formula, symmetry, case, functional, remark, result, measured
AsP3Sb4Y8, "I4/mmm, #139", -, PBEsol+SOC, -, E_form -1.3 eV atom⁻¹, -
BaHg2BiSb, P21/m, -, N12, doubtful: it includes the strain energy of another functional's geometry, E_form -0.3 eV atom⁻¹, -
In7GaSe4S4, P3m1, -0.75% uniaxial strain along [0001], PET-OMat-S+D3(BJ) (machine-learned potential), -, volume per atom 27 Å^3/atom, -
O2PdRb2, "Immm, #71", -, MACE-MPA-0 (machine-learned potential), -, lowest optical phonon frequency at Γ (imaginary shown as negative) 53.39 1/cm, -
RuCo6Ni, P4/mmm, -, PBEsol+DMFT, -, maximum PM-phase persistent d-shell moment 0.913 μ_B; largest instantaneous d-shell magnetic moment 1.656 μ_B; mass enhancement factor 2.237, -
S6SeTeV4, "P1, #1", -, rev-vdW-DF2, -, density of states within about 0.4 eV of the Fermi energy 0.608 states/eV per atom; spin polarization P close to the Fermi level -17.99 %; largest local magnetic moment (spin contribution) 0.667 μ_B, -
BiNbO6Sn2, "R3, #146", -, DFT-HSE06, -, electron effective mass m* 1.05 m_e, -
Al3BGaO8, "Cm, #8", -, MACE-MPA-0 (machine-learned potential), -, lowest optical phonon frequency at Γ (imaginary shown as negative) 141.7 1/cm, -
FrRb2SbTe4, "I-42m, #121", -, PET-MAD-S 1.6 (machine-learned potential), -, E_form -0.8 eV atom⁻¹, -
Ta4Zr, "I4/m, #87", -, DFT-PBEsol, -, density of states within about 0.2 eV of the Fermi energy 1.438 states/eV per atom, -
CoMoTi, "Imm2, #44", same cell size and shape as WMoCo, r2SCAN-L, -, density of states within about 0.2 eV of the Fermi energy 1.126 states/eV per atom; Fermi-surface average of v_F 2.340 10⁵ m/s, -
BaS4SrZr, "I4mm, #107", -, DFT-HSE06, -, calculated direct band gap 1.532 eV, -
AsBrTe, "P21/m, #11", -, vdW-DF-cx, -, volume per atom 29 Å^3/atom, -
Al6Si5, "R-3c, #167", +1% uniaxial deformation along [0001], QSGW, -, calculated direct band gap 1.297 eV, -
Al2Ga5Sb7, "I-4m2, #119", -1.2% uniaxial deformation along [001], DFT-HSE06, -, volume per atom 29 Å^3/atom, -
C6H4ClNO2, "P-1, #2", pressurized to 3 GPa, r2SCAN+rVV10, -, electron effective mass m* 1.16 m_e, -
high-pressure clinoenstatite (magnesium metasilicate), "C2/c, #15", -, DFT-PBEsol, -, volume per atom 10 Å^3/atom, MgSiO3 (Pbca): volume 10.43 Å³/atom (diffraction)
FeHfLiO6Sn, "R3, #146", same cell size and shape as LiFeHfTiO6, TASK, -, largest local magnetic moment (spin contribution) 4.261 μ_B, -
BiSeI, P21/m, -0.5% biaxial strain in the (100) plane, LAK, -, electron effective mass m* 0.27 m_e, -
CdCl6Sn, "P312, #149", -, MACE-MPA-0 (machine-learned potential), -, lowest optical phonon frequency at Γ (imaginary shown as negative) 44.12 1/cm, -
AuCuGa2La, "P4/nmm, #129", -0.5% biaxial strain parallel to (001), DFT-r2SCAN, doubtful, energy difference ΔE with respect to the unstrained lattice 0.406 meV/atom, -
zinc aluminate spinel, -, +1.2% biaxial strain parallel to (111), DFT-r2SCAN, -, electron effective mass m* 0.36 m_e, -
HfNbInC, P-3m1, -, DFT-PBEsol, without LO-TO splitting, highest phonon wavenumber at q = 0 (without LO–TO splitting) 632 1/cm, -
As2Ba2Ca, "Ibam, #72", -, PET-OMAD-S (machine-learned potential), without LO-TO splitting, highest phonon wavenumber at q = 0 (without LO–TO splitting) 259 1/cm, -
Pd2PtV3, "P4/mmm, #123", +0.8% uniaxial deformation along [110], mBEEF, -, density of states within about 0.2 eV of the Fermi energy 0.735 states/eV per atom, -
LaO4Rb2Y, "P2/m, #10", -, mBJ, -, directional harmonic mean hole mass ⟨1/m_h*⟩⁻¹ 1.380 m_e, -
HfS4Sn, "P-4m2, #115", -, GW (G0W0@PBEsol), -, calculated direct band gap 2.022 eV, -
PbZn2Se2Te, P3m1, -, r2SCAN0, -, calculated direct band gap 2.246 eV, -
Cr4Ga, I4/m, -, LAK, -, density of states within about 0.2 eV of the Fermi energy 0.651 states/eV per atom, -
VFeCoGe, P4mm, -, TM, -, E_form -0.2 eV atom⁻¹, -
Ni8Zr, "I4/mmm, #139", -, DFT-r2SCAN, -, net magnetic moment μ 0.4 Bohr magnetons per atom, -
CrCu2NZn, "P4/mmm, #123", -, SevenNet-0 (machine-learned potential), -, bulk modulus B_0 149 GPa, -